| Crystal | Theory | Cell parameter a [Å] | Cell parameter along the b axis [Å] | Unit cell dimension c [Å] | observed |
|---|---|---|---|---|---|
| orthorhombic PbCl$_{2}$ | revTPSS | 7.612 | 4.550 | 9.156 | a = 7.608, b = 4.525, c = 9.03 Å (diffraction, on the paper's own axes) |